Within r²SCAN, the Se_S defect (site 2 of 3) in Cr₅S₈ (chromium sulfide) (space group No. 12) (1 in 16) (remark: not the ground state) is found to have an energy of substitution of 0.35 eV.

Within r²SCAN, YNbN₂ (yttrium niobium nitride) (space group No. 62) is found to have a ΔEf of -1.62 eV atom⁻¹.

Within PBEsol, the Mg-Hf-Cu compound Mg₂HfCu₉ (space group No. 166) is found to have a DOS near EF (about ±0.4 eV) of 0.492 states/eV per atom.

Cr2Co3Ni3 (space group Fmmm) was studied in r²SCAN (remark: doubtful: the cells may be in different spin or electronic states, so their differences needn't come from the stated change), where its Hill-averaged shear modulus GH equals 95.90 GPa, its Young's modulus E in the Hill approximation equals 240.4 GPa, its max. atomic spin moment ms equals 2.007 μB and its excess enthalpy over a mechanical mixture of Pm3̄m CrNi₃ and Pm3̄m CrCo₃ equals 13.67 meV atom⁻¹.

ZrNiCuSi₂ (zirconium nickel copper silicide) (space group No. 119) was studied in PBEsol, where its DOS near EF (about ±0.4 eV) equals 0.302 states/eV per atom.

Within HSE06, RuPdSi₄ (ruthenium palladium silicide) (space group No. 166) is found to have a DOS near EF (about ±0.4 eV) of 0.316 states/eV per atom.

Within r²SCAN+SOC, a neutral Ir vacancy (4-fold site) in Y2Ir3CoGa4 (space group P-4m2) (30-atom cell, from the pure elements) is found to have a formation energy E_f of 1.34 eV.

Within PET-OMat-S (machine-learned potential), the Y-Sc-Cu compound YScCu (space group No. 107) is found to have an elastic stiffness coefficient c44 of 34.02 GPa, a Poisson's ratio (Voigt–Reuss–Hill average) of 0.305, a polycrystalline longitudinal sound velocity of 4.283 km s⁻¹, a polycrystalline shear wave velocity of 2.268 km s⁻¹ and a Debye temperature (elastic) of 267.9 K.

Within r²SCAN+SOC, the Al_Ga defect (site 1 of 3) in Ca-Mg-Ga compound Ca₄MgGa₃ (space group No. 123) (1 in 12) (remark: doubtful: it includes the strain energy of another functional's geometry) is found to have an energy of substitution of 0.56 eV.

A (110)-oriented surface of Ta-W-Mo compound Ta₄W₄Mo₃ (space group No. 12) (8.9 Å film) was studied in LDA, where its DOS near EF (about ±0.2 eV) equals 0.794 states/eV per atom.

The V_As× defect (next to 2 Ca, 1 Hf and 3 Y) in CaY₂HfAs₄ (calcium yttrium hafnium arsenide) (space group No. 10) (32-atom cell) was studied in MS-B86bl, where its DOS near EF (about ±0.4 eV) equals 0.228 states/eV per atom.

LaAuZn₂Ge (lanthanum gold zinc germanide) (space group No. 107) was studied in r²SCAN, where its a-axis length equals 4.269 Å, its length of lattice vector c equals 11.06 Å, its ρ_calc equals 8.881 g/cm³, its mean nearest-neighbor separation equals 2.704 Å and its minimum nearest-neighbour distance equals 2.563 Å.

The Hf_La defect in La₂SrS₂F₄ (space group No. 139) (1 in 10) was studied in r²SCAN, where its a-axis length equals 4.040 Å, its length of lattice vector c equals 19.67 Å, its ⟨d⟩ from the doped site to its 9 NNs equals 2.700 Å and its relative change in mean atomic volume equals -1.426 %.

A (110) surface slab of Ti-V compound Ti₃V (about 11 Å thick, with Ta for the outermost Ti) was studied in r²SCAN, where its WF equals 3.73 eV.

Within PBEsol, CuGd₂S₂Te₂O₁₄ (space group No. 2) is found to have an a-axis length of 5.168 Å, a b of 7.876 Å and a length of lattice vector c of 8.150 Å. Experimentally, CuGd2S2Te2O14 (P-1) has a = 5.189, b = 7.878, c = 8.152 Å (100 K, X-ray diffraction, on the paper's own axes).

Within r²SCAN, a neutral Sb vacancy (site 1 of 7) in InAl6Sb7 (space group R3m) (42-atom cell) is found to have a computed electronic gap between occupied and empty levels of 0.000 eV.

Within r²SCAN, the Al_Pt defect in Mg-Pt-Zn-Ga compound MgPt₂Zn₂Ga₂ (space group No. 166) (1 in 8) is found to have an a-axis length of 4.320 Å, a length of lattice vector c of 20.92 Å, a ⟨d⟩ from the doped site to its 11 NNs of 2.832 Å and a relative change in mean atomic volume of 1.381 %.

A (112̄0)-oriented surface of Ba-Ca compound Ba₃Ca (space group No. 187) (4.2 Å film) was studied in HSE06, where its computed electronic band gap equals 0.00 eV.

The Hᵢ× defect in NbWMo₂Se₈ (niobium tungsten molybdenum selenide) (space group No. 8) (24-atom cell, from the pure elements) was studied in rVV10, where its formation energy E_f equals 0.60 eV.

The V_Au× defect (12-fold site) in Mg-Au compound MgAu₆ (space group No. 123) (28-atom cell) was studied in HISS, where its DOS near EF (about ±0.4 eV) equals 0.238 states/eV per atom.

CsMgTlTe₂ (cesium magnesium thallium telluride) (space group No. 12) was studied in PBEsol, where its electron band mass equals 0.61 m₀.

the Mg-In-Sn compound Mg₄In₄Sn (space group No. 139) was studied in PBEsol+D3(BJ) (remark: doubtful: it includes the strain energy of another functional's geometry), where its ΔEf equals -0.10 eV atom⁻¹.

Within PBEsol, a (100)-oriented surface of Ga₂In₂S₅Se (space group No. 5) (9.3 Å film) (remark: doubtful: the cells may differ in a second way, such as a distortion that only some of them made, so their differences needn't come from the stated change) is found to have an electron affinity χ of 4.60 eV.

Within PET-OMat-S (machine-learned potential), Cd substituting for Pd in A15 V3Pd (space group Pm-3n) (1 in 8) is found to have an energy of substitution of 1.77 eV.

Within r²SCAN+rVV10, Fe4CoPt3 (space group C2/m) is found to have a DOS near EF (about ±0.4 eV) of 0.709 states/eV per atom, a spin polarization near the Fermi level of -65.79 % and a max. atomic spin moment ms of 3.233 μB.

Within r²SCAN, a (112̄0)-oriented surface of SrPtPdO₆ (strontium platinum palladium oxide) (space group No. 149) (10.4 Å film) is found to have a mean nearest-neighbor separation of 1.974 Å, a distance between the top and bottom atomic planes of the slab of 9.931 Å and a minimum nearest-neighbour distance of 1.816 Å.

the Ta-W-Co compound Ta₂WCo₁₂ (space group No. 87) was studied in EAM (force field), where its Hill-averaged shear modulus GH equals 49.29 GPa, its Young's modulus E in the Hill approximation equals 136.7 GPa, its elastic stiffness coefficient c11 equals 259.2 GPa, its elastic stiffness coefficient c12 equals 140.6 GPa, its elastic stiffness coefficient c13 equals 200.7 GPa and its elastic stiffness coefficient c33 equals 222.6 GPa.

A (110)-oriented surface of Ba-Sr-Mg compound Ba₂SrMg (space group No. 99) (12.0 Å film) was studied in MACE-MPA-0 (machine-learned potential), where its surface energy per unit area equals 0.31 J m-2.

Within PBEsol, a (010)-oriented surface of Na₃BiO₄ (sodium bismuth oxide) (space group No. 13) (13.4 Å film) is found to have a surface energy per unit area of 0.61 J m-2.

The H_O defect in AgNCO (space group No. 11) (1 in 8) was studied in rev-vdW-DF2, where its energy of substitution equals 1.46 eV.

Within r²SCAN, the v_N× defect (site 4 of 5) in V₂W₃N₅ (vanadium tungsten nitride) (space group No. 8) (30-atom cell, from the pure elements) is found to have a formation energy E_f of 1.09 eV.

A (110)-oriented surface of AgScSrSSe₂ (space group No. 63) (3.8 Å film) was studied in r²SCAN, where its computed smallest direct gap equals 1.285 eV.